{"formula": "rock-salt strontium sulphide", "sg": "#225", "experimental value": "a = 6.023 Å (rock-salt), density 3.7 g/cm³ (NaCl type)", "xc": "GGA-PBEsol", "unit cell dimension a [Å]": 5.976, "density ρ [g cm⁻³]": 3.724, "avg. NN distance rNN [Å]": 2.988, "mean Sr–neighbor distance (6 nearest neighbors) [Å]": 2.988}
{"formula": "InGaAlP₃", "sg": "#156", "case": "+2.4% [0001] uniaxial strain", "xc": "GGA-PBEsol", "reciprocal of the direction-averaged inverse hole effective mass [m_0]": 0.234, "strain energy [meV atom⁻¹]": 5.262, "uniaxial stress (tension positive) [GPa]": 3.276}
{"formula": "ZrHfC2", "sg": "P-6m2", "xc": "PW91", "E_form [eV per atom]": -0.80}
{"formula": "antifluorite disodium selenide", "case": "P = 1 GPa", "xc": "GGA-PBEsol", "min. optical phonon freq. at Γ (imag. as negative) [cm-1]": 171.7, "orientation-averaged phonon thermal conductivity at 300 K [W m-1 K-1]": 5.553, "κl,avg (300 K, no isotope scattering) [W m-1 K-1]": 5.625}
{"formula": "AlBN2", "sg": "R3m", "xc": "GGA-PBEsol", "unit cell dimension a [Å]": 2.844, "lattice parameter c [Å]": 27.99, "density ρ [g cm⁻³]": 3.345, "avg. NN distance rNN [Å]": 1.654, "minimum first-shell distance around N [Å]": 1.518, "maximum distance from N to its first-shell neighbors [Å]": 1.885}
{"formula": "clausthalite (lead(II) selenide)", "case": "P = 4 GPa", "experimental value": "PbSe (Fm-3m) at ambient pressure: volume 28.71 Å³/atom (diffraction)", "xc": "GGA-PBEsol", "volume [Å³ per atom]": 26.6}
{"formula": "NbW₂CN₂", "sg": "#187", "xc": "PET-OMat-S (machine-learned potential)", "elastic stiffness constant C44 [GPa]": 203.0, "VRH Poisson's ratio": 0.235, "polycrystalline longitudinal elastic wave velocity vl [km s⁻¹]": 7.037, "polycrystalline transverse sound velocity [km s⁻¹]": 4.143, "θD from elastic constants [K]": 620.8}
{"formula": "MgGeN₂ (magnesium germanium nitride)", "sg": "#160", "case": "biaxial ε∥ = -0.75%, (0001) plane", "experimental value": "MgGeN2 (Pna21): band gap 4.28 eV (film, optical transmittance)", "xc": "PBE0@PBE", "calculated bandgap [eV]": 2.22}
{"formula": "TiMo", "sg": "#67", "xc": "PET-MAD-S 1.6 (machine-learned potential)", "volume [Å³ per atom]": 16.2}
{"formula": "YAu", "sg": "#221", "case": "with the lattice vectors of YCu", "xc": "GGA-PBE", "density of states N(E) averaged over approximately EF ± 0.2 eV [states/eV per atom]": 0.605, "Fermi velocity averaged over the Fermi surface [10⁵ m/s]": 6.195}
{"formula": "GaBP₂", "sg": "#115", "case": "with the lattice vectors of GaBAs₂", "xc": "HSE", "calculated bandgap [eV]": 1.44}
{"formula": "NiCuGa", "sg": "#156", "xc": "GGA-PBEsol", "volume [Å³ per atom]": 12.1}
{"formula": "PdTe2", "sg": "P-3m1", "case": "-1.2% biaxial strain in the (0001) plane", "experimental value": "unstrained PdTe2 (P-3m1): resistivity 23 μΩ cm (single crystal, 295 K, electrical transport)", "xc": "GGA-PBEsol", "electrical resistivity at 300 K [micro-ohm cm]": 17.7}
{"formula": "TiAgAl₂", "sg": "#119", "xc": "r²SCAN", "θD from elastic constants [K]": 419.8}
{"formula": "Pd2ZrSi2", "sg": "I4/mmm", "xc": "GGA-PBEsol", "bulk modulus K [GPa]": 177}
{"formula": "B2 ruthenium monoaluminide", "experimental value": "shear modulus 106 GPa (polycrystal, experimental column of Table 8), Young's modulus 267 GPa", "xc": "GGA-PBEsol", "density of states N(E) averaged over approximately EF ± 0.4 eV [states/eV per atom]": 0.749, "Voigt–Reuss–Hill shear modulus [GPa]": 114.7, "VRH Young's modulus [GPa]": 293.3, "elastic stiffness constant C11 [GPa]": 338.5, "elastic stiffness constant C12 [GPa]": 161.7, "elastic stiffness constant C44 [GPa]": 136.5}